First-principles data

At the DFT (PBEsol) level, CaCu5-type lanthanum pentanickel (+3% biaxial strain in the (11-20) plane) shows a mean atomic volume of 14.1 Å³ per atom. In the lab, unstrained LaNi5 (P6/mmm) shows a volume of 14.46 Å³/atom (diffraction).